DFT results

TlBS$_{3}$ (P2$_{1}$/c, monoclinic)
functional: DFT (PBE)
theoretical density: 4.42 g/cc
E$_{hull}$ (compound itself excluded from the hull): 8 meV atom⁻¹
atomisation energy per atom: 3.87 eV/atom

ScFe$_{2}$Si$_{2}$ (I4/mmm, tetragonal), treated as non-magnetic
functional: DFT (r2SCAN)
theoretical bandgap: 0.00 eV

BaLaCuFeO$_{5}$ (Pmmm, orthorhombic)
functional: r2SCAN+U
E$_{f}$: -2.42 eV/atom

K$_{2}$PtIr$_{2}$Te$_{6}$ (R-3, rhombohedral), treated as non-magnetic
functional: r2SCAN+rVV10
G-modulus: 23.5 GPa
Young's modulus of elasticity: 59 GPa

ScAlSi (P4/nmm, tetragonal)
functional: DFT (r2SCAN)
theoretical bandgap: 0.00 eV

MnClF (Pmn2$_{1}$, orthorhombic)
functional: r2SCAN+U
maximum altermagnetic splitting ΔE$_{max}$: 0.29 eV
average altermagnetic (AM) splitting of opposite-spin bands: 0.060 eV
energy by which the lowest altermagnetic ordering is favored over its best non-AM competitor: 4.0 meV per magnetic atom

NaVW2O8 (P2)
functional: DFT (r2SCAN)
volume: 11.4 Å3/atom

Mg$_{3}$SbAs (R-3, rhombohedral)
functional: r2SCAN+rVV10
magnetic moment: 0.00 μB/atom

NaVF$_{3}$ (Pnma, orthorhombic)
functional: DFT (PBE)
theoretical density: 3.44 g/cc
E$_{hull}$ (compound itself excluded from the hull): 84 meV atom⁻¹
atomisation energy per atom: 4.57 eV/atom

Li$_{2}$HfS$_{3}$ (Immm, orthorhombic)
functional: a fit to the RPA's screening (on r2SCAN's bands)
reciprocal screening length: 1.28 Å⁻¹

K$_{2}$LiYP$_{2}$ (P-4m2, tetragonal)
functional: r2SCANh
volume: 26.9 Å3/atom

lithium peroxide (Li$_{2}$O$_{2}$) (P-6m2, hexagonal)
functional: PBE0
theoretical bandgap: 4.95 eV
measured: Li2O2 (P63/mmc): optical gap 3.0 eV (powder, 295 K, UV/Vis diffuse reflectance)

Y$_{2}$CoN$_{3}$ (Immm, orthorhombic), double counting: following, kelvin: 600
functional: PBEsol+DMFT at 600 K
magnetic-ion character at the poorer band edge in DMFT, set to 0 if gapless or if a wide band determines the gap: 0.0 %

ullmannite-type BiIrSe
functional: DFT (r2SCAN)
volume: 21.3 Å3/atom

K$_{2}$InH$_{2}$(BH$_{4}$) (P2$_{1}$/c, monoclinic)
functional: DFT (r2SCAN)
theoretical density: 2.07 g/cc
E$_{hull}$ (compound itself excluded from the hull): 29 meV atom⁻¹
atomisation energy per atom: 2.77 eV/atom

Gd$_{3}$Mg$_{5}$Tl$_{4}$ (P2/m, monoclinic)
functional: DFT-LDA
theoretical bandgap: 0.00 eV